First-principles data

Q: What does SevenNet-0 (machine-learned potential) give for N substituting for O in rock-salt LaO [Fm-3m] (1 in 16)?
A: The ΔE_sub is 2.5 eV.

Q: What does PBEsol give for ordered Si1.5Ge1.5N4 [Pm]?
A: The alloy formation enthalpy from the P63/m parent compounds Si3N4 and Ge3N4 is 12.80 meV/atom.

Task: estimate the PBE+D3(BJ) result for a sheet of AgP2BiSe6 [R-3] (2 layers).
Answer: IP 5.4 eV

Task: estimate the AM05 result for Li6La2C2SeS [Cm] (remark: doubtful: it includes the strain energy of another functional's geometry).
Answer: formation energy from the elements -0.6 eV atom⁻¹

Task: estimate the PBE0@PBE result for CdBe3SSe3 [R3m].
Answer: theoretical largest energy gap near the Fermi level 4.144 eV and theoretical energy gap between occupied and unoccupied states 4.144 eV

Q: What does PBE give for TiSnP2N6 [Imm2]?
A: The atomic volume is 14 Å^3/atom.

Task: estimate the PBE+D3(BJ) result for indium-site tin (site 3 of 3) in ordered In0.75Ga0.25S [P3m1] (on 1 of 12 sublattice sites).
Answer: theoretical largest energy gap near the Fermi level 0.514 eV and theoretical energy gap between occupied and unoccupied states 0.000 eV

Q: What does PBE give for gallium-site zinc (site 2 of 4) in ordered Ga0.5Al0.5N [P3m1] (x_Zn = 25%)?
A: The cell length a is 3.170 Å, the c lattice constant is 20.66 Å, the average distance from the impurity site to the 4 nearest atoms is 2.005 Å and the atomic volume change ΔΩ/Ω_0 is 0.364 %.

Q: What does SCAN give for ScAlSb2 [R3m]?
A: The electron effective mass is 0.65 m_e.

Task: estimate the rev-vdW-DF2 result for ScHO2 [Cmc21].
Answer: theoretical largest energy gap near the Fermi level 4.396 eV and theoretical energy gap between occupied and unoccupied states 4.396 eV

Q: What does PBEsol give for a two-dimensional (2D) nanosheet of Pt3TeSSe4?
A: The ⟨d_NN⟩ is 2.477 Å, the z_max − z_min of the atomic positions is 2.928 Å, the cell length a is 3.709 Å, the unit cell dimension b is 19.26 Å, the mean interatomic distance between sulfur and its 3 nearest neighbouring atoms is 2.411 Å and the mean interatomic distance between tellurium and its 3 nearest neighbouring atoms is 2.623 Å.

Task: estimate the CHGNet 0.3.0 (machine-learned potential) result for NiPt (11-20) [R-3m] (6.7 Å thick film).
Answer: specific surface energy 1.5 J/m2

Task: estimate the PBEsol result for In2Sb2Se3Te3 [Imm2].
Answer: cell length a 4.207 Å, unit cell dimension b 5.938 Å, c lattice constant 21.95 Å, density ρ 6.620 g/cm³, ⟨d_NN⟩ 2.908 Å and mean interatomic distance between antimony and its 6 nearest neighbouring atoms 3.006 Å

Q: What does r2SCAN give for a neutral Se vacancy (site 1 of 4) in SnSSe [P3m1] (36-atom cell, from the pure elements) (remark: doubtful: it includes the strain energy of another functional's geometry)?
A: The formation energy E_f is 1.4 eV.

Task: estimate the PBE result for a neutral magnesium monovacancy in magnesium oxide (MgO) (supercell of 54 atoms).
Answer: net spin magnetic moment per cell 2 μ_B and highest spin magnetic moment among all atomic sites 0.228 μ_B

Q: What does r2SCAN+rVV10 give for Hf2N2ClBr [R3m]?
A: The theoretical electronic band gap is 2.3 eV.

Task: estimate the r2SCAN result for a neutral B interstitial in C15 HfZn2 [Fd-3m] (24-atom cell, Zn-rich).
Answer: formation energy E_f 1.4 eV

Task: estimate the HSEsol result for Ge substituting for Al (site 2 of 3) in GaAlAs2 [P3m1] (8.33% Ge).
Answer: theoretical largest energy gap near the Fermi level 0.351 eV and theoretical energy gap between occupied and unoccupied states 0.000 eV

Task: estimate the r2SCAN+D3(BJ) result for selenium-site chlorine (site 1 of 4) in BiSbSe2Te [Cm] (on 1 of 12 sublattice sites).
Answer: ΔE_sub -0.1 eV

Task: estimate the PET-MAD-S 1.6 (machine-learned potential) result for cubic rubidium hexaiodoplatinate.
Answer: polycrystalline longitudinal sound velocity 1.930 km s⁻¹, aggregate shear-wave velocity V_S 1.097 km s⁻¹ and θ_D^el 105.7 K

Q: What does r2SCAN+D3(BJ) give for a two-dimensional (2D) nanosheet of TiSnS2Se2 [Cm] (layer count 1)?
A: The density of states N(E) averaged over approximately E_F ± 0.2 eV is 0.183 states/eV per atom.

Task: estimate the LDA result for wurtzite aluminum phosphide (11-20) [P63mc] (7.8 Å thick film).
Answer: CBM depth below vacuum 4.1 eV

Q: What does PBE give for η-AuSn4 [Ccce]?
A: The atomic volume is 26 Å^3/atom.
Experimentally, AuSn4 (Aea2) has a volume of 24.84 Å³/atom (diffraction).

Q: What does r2SCAN give for Ba2LaTaO6 (010) [C2/m] (9.1 Å thick film) (remark: doubtful: it includes the strain energy of another functional's geometry)?
A: The specific surface energy is 1.3 J/m2.

Task: estimate the PBEsol result for a neutral oxygen monovacancy (next to 1 Fe and 1 Nb) in barium iron niobate (Ba2FeNbO6) [P4/mmm] (supercell of 30 atoms) (remark: not the ground state).
Answer: average outward breathing displacement of the defect's nearest neighbours 0.000 Å and max. displacement of host atoms 0.162 Å

Task: estimate the PBE result for molybdenum-site niobium in ordered W0.5Mo0.5O3 [P4mm] (on 1 of 4 sublattice sites).
Answer: cell length a 5.361 Å, c lattice constant 4.059 Å, average distance from the impurity site to the 5 nearest atoms 1.937 Å and atomic volume change ΔΩ/Ω_0 0.934 %

Task: estimate the PBEsol result for sulfur-site chlorine (next to 4 Zn) in Zn3HgS2Te2 [P3m1] (x_Cl = 12.5%).
Answer: cell length a 4.212 Å, c lattice constant 13.46 Å, average distance from the impurity site to the 4 nearest atoms 2.810 Å and atomic volume change ΔΩ/Ω_0 3.030 %

Task: estimate the PBE+D3(BJ) result for a neutral hydrogen interstitial defect in ordered Mg0.375Zn0.625O [Pm] (pure-element reservoirs, 32-atom supercell) (remark: doubtful: it includes the strain energy of another functional's geometry).
Answer: formation energy E_f 1.4 eV

Task: estimate the PBEsol result for FeCoSi4 (11-20) [R-3m] (3.8 Å thick film) (remark: doubtful).
Answer: specific surface energy 1.8 J/m2

Task: estimate the optB88-vdW result for Hf2N2O (100) [C2/m] (4.4 Å thick film).
Answer: IP 4.8 eV

Q: What does PBEsol give for ordered Ba0.5Sr0.5F2 (100) [P4/nmm] (4.2 Å thick film)?
A: The theoretical E_g (direct) is 5.880 eV.

Task: estimate the rev-vdW-DF2 result for HfPtS2Te2 [Pm].
Answer: formation energy from the elements -0.8 eV atom⁻¹